Computed values

Within DFT (LDA), CsRbTlInO₄ (No. 10) (remark: doubtful: it includes the strain energy of another functional's geometry) is found to have an energy of formation of -1.56 eV/atom.
Within MACE-MPA-0 (machine-learned potential), BaCu2O3 (Cmmm) is found to have a lowest optical phonon at the zone centre (negative if imaginary) of 97.75 cm⁻¹.
Within LC-ωPBE, full-Heusler NbFe2Al (Fm-3m) (-2% biaxial strain in the (110) plane) is found to have a calculated band gap of 5.38 eV.
Within DFT-PBEsol, BeAl2TeSe3 (P1) is found to have an energy of formation of -0.69 eV/atom.
Within DFT-r2SCAN, NbGaF₆ (No. 148) is found to have a lattice constant a of 6.326 Å, a lattice constant c of 15.68 Å, a density of 2.536 g/cm³ and a mean distance to the nearest neighbour of 1.995 Å.
Sb₂SO₆ (No. 15) was studied in DFT-HSE06, where its calculated band gap equals 4.38 eV.
In the lab, Fe3Ga (Fm-3m) shows an ordered moment of 2.5 μB (for Fe). D03 Fe₃Ga was studied in DFT-PBEsol (remark: doubtful), where its density of states within about 0.2 eV of the Fermi level equals 0.819 states/eV per atom, its mean Fermi velocity equals 2.566 10⁵ m/s, its spin polarisation near the Fermi level equals -38.34 % and its largest spin moment on one atom equals 2.409 μB.
Within DFT-PBEsol, RbYSSe (No. 160) is found to have a calculated band gap of 1.88 eV.
Within rMS-RPBEl, Mg3ZnGe4O12 (C2) is found to have a mean electron mass of 0.34 m_e.
RbMg₄Sb₃ (No. 123) (external pressure of 2 GPa) was studied in PET-MAD-S 1.6+D3(BJ) (machine-learned potential) (remark: without LO-TO splitting), where its top optical phonon equals 290 cm-1.
Within HSE12, Fe2Ge (P63/mmc) (remark: doubtful; without LO-TO splitting) is found to have a top optical phonon of 274 cm-1.
In experiments on unstrained YCo4Ga (alloy, P6/mmm), the saturation moment per atom is 0.7167 μB (4 K, magnetisation to 9 T). Within DFT-r2SCAN, YCo₄Ga (No. 216) (uniaxial strain ∥ [001]: -2%) is found to have a net moment of 1.07 μB/atom.
Within BEEF-vdW, HfNbCSb (No. 186) is found to have a volume of 16.8 Å³/atom.
Within DFT-r2SCAN, CaYAgSSe₂ (No. 63) is found to have a lowest optical phonon at the zone centre (negative if imaginary) of 46.45 cm⁻¹.
Within DFT-PBEsol, BaMgAsBr (No. 129) (under biaxial strain of -1% in the (110) plane) is found to have a volume of 27.9 Å³/atom.
Within DFT-HSE06, BaNa₂La (No. 123) is found to have a calculated band gap of 0.00 eV.
LiZrPtIn (No. 216) (under biaxial strain of -1% in the (001) plane) was studied in MS2, where its calculated smallest direct gap equals 1.595 eV.
Within DFT-PBEsol, Co₃NiTe₄O₄ (No. 107) is found to have a density of 6.470 g/cm³, a mean distance to the nearest neighbour of 2.060 Å, a lattice constant a of 5.190 Å, a lattice constant c of 15.44 Å, a mean distance from Ni to its 4 nearest neighbours of 1.956 Å and a mean distance from Co to its 4 nearest neighbours of 1.879 Å.
As measured, unstrained SiO2 (P42/mnm) has an optical gap of 8.75 eV (single crystal, 290 K, optical absorption threshold). beta-cristobalite SiO₂ (No. 122) (uniaxial strain ∥ [110]: -2%) was studied in mBEEF, where its calculated smallest direct gap equals 6.493 eV.
Within rVV10, VSnS₂Se₂ (No. 164) (under biaxial strain of -1% in the (0001) plane) is found to have a net moment of 0.17 μB/atom.
Pb₄GeTe₅ (No. 139) was studied in MACE-MPA-0 (machine-learned potential), where its lowest optical phonon at the zone centre (negative if imaginary) equals -109.4 cm⁻¹.
K₂CaBr₄ (No. 12) was studied in DFT-r2SCAN, where its volume equals 33.8 Å³/atom.
MgMnSe2 (Cm) was studied in PET-OMat-S (machine-learned potential) (remark: not the ground state), where its shear modulus (Hill average) equals 13.52 GPa, its Young's modulus (Hill average) equals 36.92 GPa, its Poisson's ratio (Hill average) equals 0.366, its longitudinal speed of sound in a polycrystal equals 4.128 km/s, its transverse speed of sound in a polycrystal equals 1.900 km/s and its elastic Debye temperature equals 214.3 K.
Ru₃Al (No. 225) was studied in PBEsol+SOC, where its density of states within about 0.2 eV of the Fermi level equals 0.992 states/eV per atom, its largest spin moment on one atom equals 0.929 μB and its largest orbital moment on one atom, in size equals 0.017 μB.